At the LDA level, a neutral P_Ga center in GaIn2P2As (Imm2) (30-atom cell) shows an average nearest-neighbor outward relaxation at the defect site of 0.017 angstrom and a maximum change in position of a host atom of 0.187 angstrom.
According to LDA, Rb substituting for Ba in BaPtP (P213) (1 in 8) (remark: doubtful: it includes the strain energy of another functional's geometry) has an energy of substitution of 1.6 eV.
At the LDA level, O substituting for C in HfWCGe (R3m) (1 in 7) (remark: doubtful: it includes the strain energy of another functional's geometry) shows an energy of substitution of -1.6 eV.
According to GGA-PBEsol, the (100) surface of HfZrO4 (C2/m) (17.7 Å film) (remark: doubtful: it includes the strain energy of another functional's geometry) has a specific surface energy of 1.1 J/m².
According to GGA-PBE, Al4InP3Sb2 (Cm) (remark: doubtful) has a directional harmonic mean hole mass ⟨1/mh*⟩⁻¹ of 0.232 m_0.
According to PET-OMat-S (machine-learned potential), MoSSe (P-3m1) (remark: doubtful: it includes the strain energy of another functional's geometry) has a formation energy from the elements of -0.8 eV/atom.
According to r²SCAN, Ga3BP4 (P-43m) has a directional harmonic mean hole mass ⟨1/mh*⟩⁻¹ of 0.308 m_0.
Experimentally, SiO2 (amorphous) has an ionisation energy of 9.4 eV. According to SCAN, the (110) facet of SiO2 (silicon(IV) oxide) (C222_1) (8.8 Å film) has a valence band maximum below the vacuum level of 7.3 eV.
At the rev-vdW-DF2 level, Ti2SeS (Imm2) (remark: doubtful) shows an average Fermi velocity of 2.497 10⁵ m/s.
According to LDA, a Ta_Sn center (site 2 of 4) in ordered SnS1.25Se0.75 (P3m1) (8.33% Ta) (remark: doubtful) has a cell spin magnetic moment of 0.001 Bohr magnetons and a max. atomic spin moment ms of 0.000 Bohr magnetons.
At the GGA-PBE level, NaGeN (P6_3mc) shows a calculated band-gap energy of 1.5 eV.
According to LAK, a neutral Ge_Si center (site 2 of 2) in ordered Sn0.25Si0.25Ge0.5 (R3m) (32-atom cell) has a density of states within about 0.4 eV of the Fermi energy of 0.039 states/eV per atom.
According to r²SCAN, a neutral O vacancy (site 3 of 3) in NbV3O8 (Cmmm) (24-atom cell) has an average nearest-neighbor outward relaxation at the defect site of 0.282 angstrom and a maximum change in position of a host atom of 0.393 angstrom.
In experiments on WSeS (P3m1), the optical gap is 1.89 eV (film, 1 layer, 4 K, reflectance contrast and photoluminescence). At the r²SCAN level, a Bi_Se center (site 1 of 2) in WSeS (tungsten sulfide selenide) (P-1) (1 in 8) shows a calculated widest gap in the density of states around EF of 0.692 eV and a calculated HOMO-LUMO energy gap ΔEHL of 0.000 eV.
According to r²SCAN, a sheet of In3AlGa2Se4Te2 has a directional harmonic mean hole mass ⟨1/mh*⟩⁻¹ of 0.284 m_0 and a ΔE_mix vs. isostructural 2D In3Ga3Se4Te2 and 2D In3Al3Se4Te2 of -3.135 meV/atom.
At the GGA-PBEsol level, a P_Ge center (next to 4 Ge) in SnGe2 (P-3m1) (1 in 16) shows a density of states within about 0.4 eV of the Fermi energy of 0.152 states/eV per atom.
At the PBE+D3(BJ) level, a two-dimensional structure of CeOS (P3m1) (1 layer) shows a formation energy from the elements of -2.5 eV/atom.
At the GGA-PBEsol level, the (11-20) facet of LaYO3 (lanthanum yttriate) (P3m1) (7.6 Å film) shows a valence band maximum below the vacuum level of 4.2 eV.
At the LDA level, the (010) facet of M'-type yttrium orthotantalate (11.1 Å film) shows an E_vac − E_CBM of 3.7 eV.
At the r²SCAN level, a neutral Pd_i center in PdTe (palladium monotelluride) (P4_2/m) (32-atom cell, Te-rich) (remark: doubtful: it includes the strain energy of another functional's geometry) shows a ΔEf of 1.5 eV.
At the LDA level, a neutral Vac_In center (next to 1 In and 3 Se) in ordered In0.75Ga0.25Se0.75S0.25 (P3m1) (32-atom cell, from the pure elements) (remark: doubtful: it includes the strain energy of another functional's geometry) shows a ΔEf of 3.0 eV.
According to PW91, the (100) facet of HInO2 (Pmn2_1) (10.0 Å film) has an E_vac − E_CBM of 4.7 eV.
According to GGA-PBE, a C_N center (next to 6 Ta) in WTaN2 (Pmm2) (1 in 12) has a density of states within about 0.4 eV of the Fermi energy of 0.359 states/eV per atom.
Measurements on bulk Cu2O (Pn-3m) find a band gap of 2.1 eV (298 K). According to WC, the (111) facet of cuprite red copper oxide (12.2 Å film) has a calculated band-gap energy of 0.5 eV.